{"formula": "Br1 Pd1 S1", "sg": "C2/m, #12", "case": "+3% (001) biaxial strain, out-of-plane dimension fixed", "xc": "DFT-HSE06", "calculated Eg [eV]": 1.38}
{"formula": "FePt2Zn", "sg": "P4/mmm", "xc": "DFT-r2SCAN", "mean density of states in a window of roughly ±0.2 eV centred on EF [states/eV per atom]": 0.397, "mean magnitude of the group velocity on the Fermi surface [10⁵ m/s]": 6.381, "spin polarisation near the Fermi level [%]": -44.40, "highest spin magnetic moment among all atomic sites [μB]": 3.282}
{"formula": "Cu1 Pd2 Pt3", "sg": "P-3m1, #164", "case": "at a pressure of 3 GPa", "xc": "DFT-r2SCAN", "lattice parameter a [Å]": 2.732, "lattice constant c [Å]": 13.41, "density [g cm⁻³]": 16.50, "average nearest-neighbor distance ⟨dNN⟩ [Å]": 2.675}
{"formula": "HfTaSe3Te", "sg": "P3m1", "xc": "rVV10", "incompressibility [GPa]": 37}
{"formula": "Ni7 V1", "sg": "P-6m2, #187", "xc": "DFT-HSE06", "formation energy from the elements [eV atom⁻¹]": 0.12}
{"formula": "Cu2 Rb2 S1 Te1", "sg": "Amm2, #38", "xc": "DFT-HSE06", "calculated Eg [eV]": 2.53}
{"formula": "Hg1 Pb5 Se3 Te3", "sg": "P3m1, #156", "xc": "DFT-PBEsol", "remark": "doubtful", "me* [mₑ]": 0.20}
{"formula": "Co4 Ga1", "sg": "I4/m, #87", "case": "spin-restricted", "xc": "DFT-r2SCAN", "mean density of states in a window of roughly ±0.4 eV centred on EF [states/eV per atom]": 1.505, "energy difference ΔE relative to the calculation started from ferromagnetic (FM) order [meV per Co atom]": 337.2}
{"formula": "C4 Hf2 Ta1 W1", "sg": "C2/m, #12", "xc": "vdW-DF3-opt1", "remark": "doubtful: it includes the strain energy of another functional's geometry", "formation energy from the elements [eV atom⁻¹]": -0.74}
{"formula": "Xe", "sg": "P6_3/mmc, #194", "case": "at a pressure of 8 GPa", "xc": "DFT (LDA)", "atomic volume [Å³/atom]": 34.3}
{"formula": "Hf2Ta3As4", "sg": "Cm", "xc": "PET-MAD-S 1.6 (machine-learned potential)", "atomic volume [Å³/atom]": 19.7}
{"formula": "Sr2Pt3Ag4", "sg": "Fmmm", "xc": "DFT-HSE06", "atomic volume [Å³/atom]": 20.5}
{"formula": "Na2MgSnS4", "sg": "I-42m", "xc": "BLYP+D3", "formation energy from the elements [eV atom⁻¹]": -1.27}
{"formula": "Co5 Fe1", "sg": "Cmmm, #65", "xc": "r²SCAN+rVV10", "net spin moment [μ_B/atom]": 1.97}
{"formula": "C2 Mo1 Nb1", "sg": "P-6m2, #187", "xc": "HSEsol", "mean density of states in a window of roughly ±0.4 eV centred on EF [states/eV per atom]": 0.408}
{"formula": "CuAsO4", "sg": "C2/m", "xc": "r²SCAN+D3(BJ)", "mh* (harmonic average over directions) [mₑ]": 3.860}
{"formula": "InSbSTe2", "sg": "Cm", "xc": "PET-MAD-S 1.6 (machine-learned potential)", "atomic volume [Å³/atom]": 30.1}
{"formula": "Li10SiP2Se12", "sg": "P42mc", "case": "-1% uniaxial strain along [100]", "xc": "DFT-PBEsol", "atomic volume [Å³/atom]": 21.5}
{"formula": "H1 K1 P1", "sg": "P1, #1", "xc": "DFT-r2SCAN", "remark": "doubtful: this method may have relaxed the cell to another structure than the given one", "calculated Eg [eV]": 2.20}
{"formula": "Co3 Pt5", "sg": "P4/mmm, #123", "xc": "DFT (LDA)", "atomic volume [Å³/atom]": 13.1}
{"formula": "Ge5 Mo1 Rh4", "sg": "P4/mmm, #123", "xc": "DFT-r2SCAN", "density [g cm⁻³]": 10.10, "average nearest-neighbor distance ⟨dNN⟩ [Å]": 2.620, "lattice parameter a [Å]": 3.111, "lattice constant c [Å]": 14.78, "first-shell ⟨d⟩ at the Ge site [Å]": 2.805}
{"formula": "C42H24N16O2", "sg": "P-1", "xc": "r²SCAN+D3(BJ)", "formation energy from the elements [eV atom⁻¹]": 0.06}
{"formula": "In3 P1 Sb2", "sg": "Cm, #8", "xc": "DFT-PBEsol", "density [g cm⁻³]": 6.804, "average nearest-neighbor distance ⟨dNN⟩ [Å]": 2.754, "unit cell dimension b [Å]": 5.632, "lattice constant c [Å]": 8.492, "mean P-site bond distance (CN = 6) [Å]": 2.850}
{"formula": "Bi2 S3", "sg": "P2_1/c, #14", "xc": "rev-vdW-DF2", "remark": "doubtful: it relaxed to a cell whose proportions differ from the given one's by over 8%", "formation energy from the elements [eV atom⁻¹]": -0.38, "measured": "Bi2 S3 (Pnma): formation enthalpy = -143.1 kJ/mol (298 K, tabulated standard enthalpy of formation)"}
{"formula": "CuC2N3", "sg": "Cmcm", "xc": "rVV10", "remark": "without LO-TO splitting", "top zone-centre optical mode [cm^-1]": 2323, "measured": "highest zone-centre phonon = 2294 cm⁻¹ (powder, Raman and infrared spectroscopy)"}
{"formula": "O9 Si4 Sn1", "sg": "C2, #5", "case": "at a pressure of 3 GPa", "xc": "MGGAC", "remark": "doubtful", "me* [mₑ]": 1.34}
{"formula": "Ga1 In1 P2", "sg": "P3m1, #156", "case": "-4.5% (0001) biaxial strain, out-of-plane dimension fixed", "xc": "HSE06@PBE", "calculated Eg (direct) [eV]": 1.763, "measured": "unstrained Ga0.5In0.5P (alloy, F-43m): band gap = 1.9 eV (298 K, direct, random alloy (disordered Ga/In))"}
{"formula": "Au3 In4 Mg2 Sr2 Zn1", "sg": "Cm, #8", "xc": "DFT (LDA)", "remark": "doubtful: it includes the strain energy of another functional's geometry", "formation energy from the elements [eV atom⁻¹]": -0.49}
{"formula": "Ag4 Cu5", "sg": "I4/mmm, #139", "xc": "DFT-r2SCAN", "formation energy from the elements [eV atom⁻¹]": 0.05}
{"formula": "Pb2 S3", "sg": "P2_1/c, #14", "xc": "DFT-r2SCAN", "shortest S–neighbor distance in the first coordination shell [Å]": 2.607, "d_max from S to its first coordination shell [Å]": 3.351}
{"formula": "Ga1 Li2 Se2 Te2 Tl1", "sg": "P1, #1", "xc": "DFT-PBEsol", "formation energy from the elements [eV atom⁻¹]": -0.58}
{"formula": "Co1 Pd2", "sg": "Cmcm, #63", "xc": "MACE-MPA-0 (machine-learned potential)", "G_VRH [GPa]": 66.23, "Young's modulus (Voigt–Reuss–Hill average) [GPa]": 175.8, "Hill-averaged Poisson ratio": 0.327, "longitudinal wave speed cL in a polycrystal [km/s]": 4.927, "transverse acoustic velocity vT in polycrystalline form [km/s]": 2.496, "θD from the mean sound velocity [K]": 344.4}